DFT results

monoclinic Rb2NaRhI2Br4 (space group C2/m) by PBEsol → energy of formation -1.26 eV per atom
monoclinic AlGa3NAs3 (space group Pm) by MACE-MPA-0 (machine-learned potential) (remark: without LO-TO splitting) → top optical phonon 544 cm⁻¹
tetragonal Na2AlF5 (space group P4/mmm) by WC → energy of formation -3.10 eV per atom
tetragonal ZrTi2VGe2 (space group P4mm) by HISS → density of states within about 0.2 eV of the Fermi level 0.591 states/eV per atom
trigonal Pb2SnSTe2 (space group P3m1), at 6 GPa by CHGNet 0.3.0 (machine-learned potential) (remark: without LO-TO splitting) → top optical phonon 139 cm⁻¹
orthorhombic Ti3NbN4 (space group Pmm2) by GAM (remark: doubtful: it includes the strain energy of another functional's geometry) → energy of formation -0.66 eV per atom
Ta4As5P3 (space group P1) by PBEsol → transverse speed of sound in a polycrystal 3.366 km/s, elastic Debye temperature 432.1 K
ScPt2Sn (space group I4/mmm) by HSE06 → theoretical band gap 0.00 eV
tetragonal Ga4AsBi3 (space group I-42m) by SevenNet-0 (machine-learned potential) → lowest optical phonon at the zone centre (negative if imaginary) 48.38 cm⁻¹
tetragonal Sr2PbO4 (space group I4/mmm) by PBEsol → theoretical band gap 1.40 eV [experimental value: Sr2PbO4 (orthorhombic Pbam): band gap 1.75 eV (powder, 300 K, UV-Vis diffuse reflectance)]
tetragonal ordered ZrIn0.5Al0.5 (space group P4/mmm), -1% biaxial strain in the (100) plane by HISS → density of states within about 0.2 eV of the Fermi level 0.463 states/eV per atom, mean Fermi velocity 5.570 10⁵ m/s, energy relative to the unstrained cell 3.358 meV/atom, mean in-plane stress, positive in tension -2.394 GPa
hexagonal ordered KSe0.5S0.5 (space group P63mc) by AM05 → hole mass (harmonic mean over directions) 1.047 m_e, energy of mixing from KS and KSe in the P63/mmc structure 10.13 meV/atom
monoclinic Li2Al2Se3Te (space group C2) by SevenNet-0+D3(BJ) (machine-learned potential) → shear modulus (Hill average) 14.32 GPa, Young's modulus (Hill average) 38.07 GPa, Poisson's ratio (Hill average) 0.329, longitudinal speed of sound in a polycrystal 3.868 km/s, transverse speed of sound in a polycrystal 1.951 km/s, elastic Debye temperature 226.2 K
rhombohedral LiFeF6 (space group R-3) by PET-OMat-S (machine-learned potential) → volume 12.4 Å³ per atom
Sc4SnO8 (space group C2/m) by HSE06 → theoretical smallest direct gap 5.802 eV
CdCoNiPb (space group F-43m) by LDA (remark: doubtful) → energy of formation 0.25 eV per atom
tetragonal ScTaO4 (space group I-4m2) by r2SCAN → energy of formation -3.46 eV per atom
orthorhombic PtGe2 (space group Pnnm), +3.6% uniaxial strain along [001] by LDA → density of states within about 0.2 eV of the Fermi level 0.437 states/eV per atom
CuAgMnSbS4 (space group I-4) by rMS-RPBEl → energy of formation -0.19 eV per atom
Pb2ZnO2BrCl (space group Cm) by LDA → bulk modulus 45 GPa
rhombohedral Sc3Se2SF3 (space group R32) by PBEsol → hole mass (harmonic mean over directions) 0.436 m_e, shear modulus (Hill average) 42.41 GPa, Young's modulus (Hill average) 113.1 GPa, elastic constant C11 188.8 GPa, elastic constant C12 129.4 GPa
orthorhombic ordered Sn0.5Si0.5O2 (space group Cmmm) by rigid-ion Morse (force field) → volume 10.1 Å³ per atom
orthorhombic Al3P2As (space group Pmn21) by GFN1-xTB (tight binding) → lowest optical phonon at the zone centre (negative if imaginary) 59.90 cm⁻¹
trigonal SnVS3Se (space group P3m1) by rVV10 (remark: without LO-TO splitting) → top optical phonon 331 cm⁻¹
monoclinic Cs2NaInBr4 (space group P2/m) by SevenNet-l3i5 (machine-learned potential) → volume 41.5 Å³ per atom
cubic Mo3Ni (space group Pm-3n) by LDA → volume 13.8 Å³ per atom
β-AuSe (space group C2/m), +0.5% uniaxial strain along [001] by r2SCAN-L → density of states within about 0.2 eV of the Fermi level 0.060 states/eV per atom
tetragonal ordered Na1.5Li0.5Te (space group P-4m2) by rSCAN → theoretical band gap 2.77 eV
trigonal Cd2Hg2SeTe3 (space group P3m1) by HSE06 (remark: doubtful: the gap is so narrow that the bands may be inverted) → hole mass (harmonic mean over directions) 0.096 m_e
tetragonal MgTiGa2 (space group P4/mmm), +0.8% uniaxial strain along [001] by PET-OMAD-S (machine-learned potential) (remark: without LO-TO splitting) → top optical phonon 310 cm⁻¹
NiB4 (space group R-3m), -2% biaxial strain in the (0001) plane by HSE06 → lowest optical phonon at the zone centre (negative if imaginary) 293.1 cm⁻¹
rhombohedral AgSbF6 (space group R-3), at 12 GPa by PBEsol (remark: without LO-TO splitting) → top optical phonon 650 cm⁻¹